Calculated properties

[the Hubbard-I limit (on PBEsol, with multiplets scaled to measurement)] Ho₆ZnS₄ in Cmcm: valence of the f ion in the Hubbard-I limit = 3, energy to transfer an electron from the valence band to the f shell (Hubbard-I) = 2.0 eV